compound  symmetry  system  method  result  lab value
B19 AuTi martensite  -  uniaxial ε_[010] = +1.5%, ε⊥ = 0  r2SCAN  electronic DOS in a window of about ±0.2 eV centered on the Fermi energy 0.767 states/eV per atom; Fermi-surface average of vF 3.608 10⁵ m/s; spin polarisation in the vicinity of the Fermi level 0.59 %; largest atomic spin magnetic moment 0.916 μB; strain-induced change in total energy 1.692 meV per atom; axial stress under uniaxial loading (tensile positive) 2.544 GPa  AuTi (Pmma): ordered moment 0.15 μB (for Ti, at 2 K, by neutron diffraction, on a polycrystal)
MnRbS₂  I4̄m2  fixed RbMnSe₂ cell  LDA  electronic DOS in a window of about ±0.2 eV centered on the Fermi energy 0.679 states/eV per atom; Fermi-surface average of vF 2.479 10⁵ m/s; spin polarisation in the vicinity of the Fermi level 40.27 %; largest atomic spin magnetic moment 3.297 μB; magnetocrystalline anisotropy energy (positive for an easy axis) 0.071 meV per atom; magnetocrystalline anisotropy energy per unit volume (positive values favor an easy axis) 0.447 MJ/m³  -
AgCu5P  P4/mmm  +1.2% biaxial strain in the (100) plane  PBEsol  electronic DOS in a window of about ±0.2 eV centered on the Fermi energy 0.349 states/eV per atom; strain-induced change in total energy 1.820 meV per atom; average in-plane stress (σxx + σyy)/2 (tensile > 0) 1.934 GPa  -
Ga₂NbV₂  P4/mbm  uniaxial ε_[110] = -2.4%, ε⊥ = 0  PBEsol  electronic DOS in a window of about ±0.2 eV centered on the Fermi energy 0.489 states/eV per atom; strain-induced change in total energy 8.472 meV per atom; axial stress under uniaxial loading (tensile positive) -8.039 GPa  -